CuCaAs (P-6m2, #187), neutral O interstitial (O_i), periodic cell with 24 atoms by LDA -> DOS near EF (about ±0.4 eV) 0.253 states/eV per atom
1T-HfTe2 (P-3m1, #164), neutral Hf monovacancy (VHf), periodic cell with 27 atoms by optB88-vdW -> DOS near EF (about ±0.4 eV) 0.390 states/eV per atom
PbPtAsO6 (P312, #149), neutral Cu interstitial (Cu_i), periodic cell with 27 atoms by WC -> DOS near EF (about ±0.4 eV) 0.324 states/eV per atom, spin polarisation in the vicinity of the Fermi level -11.90 %, M_tot per cell 0.588 μB, maximum local spin moment 0.295 μB
V3Co (Pm-3n), Pt substituting for Co, 1 in 8 by PBEsol -> DOS near EF (about ±0.4 eV) 1.075 states/eV per atom
La2Ni2GeAs (P-6m2), Ce substituting for La, 1 in 8 by HSE06 -> DOS near EF (about ±0.4 eV) 0.414 states/eV per atom
Rh3Ge2 (P-3m1, #164), Si substituting for Ge (SiGe), sublattice concentration 1/12 by HSE06 (remark: doubtful) -> DOS near EF (about ±0.4 eV) 0.241 states/eV per atom
YbPt2 (Fd-3m), Cu substituting for Pt, 1 in 16 by r2SCAN -> DOS near EF (about ±0.4 eV) 4.531 states/eV per atom
Al3Ru6Nb2Ti (Immm, #71) by HSE06 -> DOS near EF (about ±0.4 eV) 0.375 states/eV per atom
In2CoTi6 (P-62m, #189), Pb substituting for In (PbIn), sublattice concentration 1/6 by SOGGA11 -> DOS near EF (about ±0.4 eV) 1.347 states/eV per atom
Zr8N7 (C2/m, #12) by r2SCAN+SOC -> DOS near EF (about ±0.4 eV) 0.316 states/eV per atom
AgSc3Mg2 (P4/mmm, #123), neutral Mg monovacancy (VMg), periodic cell with 24 atoms by HSE06 -> DOS near EF (about ±0.4 eV) 0.732 states/eV per atom
Cr2Se3 (P-31c) by optB86b-vdW -> DOS near EF (about ±0.4 eV) 0.355 states/eV per atom, maximum local spin moment 3.042 μB [measured: Cr2Se3 (R-3): ordered moment 2.6 μB (for Cr, 6.5 K, quoted from the magnetic structure study of Adachi et al.)]
MoW2ZrSe7S (Pm, #6) by r2SCAN+D3(BJ) -> DOS near EF (about ±0.4 eV) 0.253 states/eV per atom, ZrW2MoS8–ZrW2MoSe8 mixing energy (Pmm2 endmembers as reference) 8.145 meV per atom
Zr5GeSb3 (P6_3/mcm, #193), Bi substituting for Sb (BiSb), sublattice concentration 1/12 by LDA -> DOS near EF (about ±0.4 eV) 0.494 states/eV per atom
PtPd3Ge2 (C2/c, #15), Bi substituting for Ge (BiGe), sublattice concentration 1/8 by PBEsol -> DOS near EF (about ±0.4 eV) 0.293 states/eV per atom
WOBr2I2 (C2/m, #12), Te substituting for Br (TeBr), sublattice concentration 1/10 by r2SCAN+rVV10 -> DOS near EF (about ±0.4 eV) 0.302 states/eV per atom
MgBa2SbO6 (Fm-3m, #225), neutral interstitial O (O_i), periodic cell with 30 atoms by PBEsol -> DOS near EF (about ±0.4 eV) 0.558 states/eV per atom
AlGaAu2Ba (Cmme, #67), Cd substituting for Au (CdAu) (4-fold site), sublattice concentration 1/12 by PBEsol -> DOS near EF (about ±0.4 eV) 0.550 states/eV per atom
V2RhPt (Cmmm) by HSE06 -> DOS near EF (about ±0.4 eV) 0.645 states/eV per atom
Ni3CoY2Si2Ge2 (I2_12_12_1, #24) by r2SCAN -> DOS near EF (about ±0.4 eV) 0.428 states/eV per atom, spin polarisation in the vicinity of the Fermi level 2.53 %, maximum local spin moment 1.073 μB, Y2CoNi3Ge4–Y2CoNi3Si4 mixing energy (P-4m2 endmembers as reference) 4.650 meV per atom
SnNb5 (C2/m, #12), Al substituting for Sn (AlSn), sublattice concentration 1/4 by PBEsol -> DOS near EF (about ±0.4 eV) 0.863 states/eV per atom
Pd3Pt4 (Immm, #71), neutral Pd monovacancy (VPd) (next to 2 Pd and 10 Pt), periodic cell with 35 atoms by PBEsol -> DOS near EF (about ±0.4 eV) 1.557 states/eV per atom
HfZr6In (P4/mmm), neutral In vacancy, 32-atom cell by HSE06 -> DOS near EF (about ±0.4 eV) 0.958 states/eV per atom
HfFe4Pt (F-43m), neutral Hf vacancy, 24-atom cell by LDA -> DOS near EF (about ±0.4 eV) 1.146 states/eV per atom, spin polarisation in the vicinity of the Fermi level -18.92 %, maximum local spin moment 2.073 μB